| Crystal | Symmetry | Case | Method | Remark | Atomic volume [A^3/atom] | experimental value |
|---|---|---|---|---|---|---|
| ordered In0.75Ga0.25Se | Cmcm | - | SevenNet-0 (machine-learned potential) | - | 28.1 | - |
| WCo3Al2 | P4/mmm | -0.75% (001) biaxial strain | r2SCAN | - | 11.6 | - |
| ordered Ti0.5Hf0.5N | R-3m | - | SCAN+rVV10 | - | 10.5 | - |
| ZrNb3N4 | I4/mmm | - | r2SCAN+SOC | - | 11.0 | - |
| KLa2F7 | Cmmm | - | r2SCAN | - | 20.3 | - |
| LaY3Sb2Se2 | Pm | -1.5% biaxial strain in the (100) plane | vdW-DF-cx | - | 27.0 | - |
| LaBrClI | Pm | - | SevenNet-l3i5 (machine-learned potential) | - | 33.2 | - |
| Pt7Cu | Fm-3m | - | AM05 | - | 14.5 | volume 14.77 Å³/atom (diffraction) |
| WZrC2 | R-3m | - | r2SCAN+SOC | - | 11.5 | - |
| Rb2K2BeP2 | R3m | - | PET-OMat-S (machine-learned potential) | - | 34.9 | - |
| CdBr3 | C2 | - | r2SCAN | doubtful: it relaxed to a cell whose proportions differ from the given one's by over 8% | 35.6 | - |
| ordered Sr0.5Ca0.5SnN2 | P4mm | - | PET-OMAD-S (machine-learned potential) | - | 16.0 | - |
| ordered In0.5Al0.5P | P-4m2 | - | GFN1-xTB (tight binding) | - | 23.8 | - |
| NbCoSi | F-43m | +3% [111] uniaxial strain | rSCAN | - | 14.8 | - |
| Ta3Rh5 | Cmmm | -1.6% (001) biaxial strain | BEEF-vdW | - | 15.5 | - |
| BaAgBiTe3 | P21/m | - | PBEsol | - | 33.3 | - |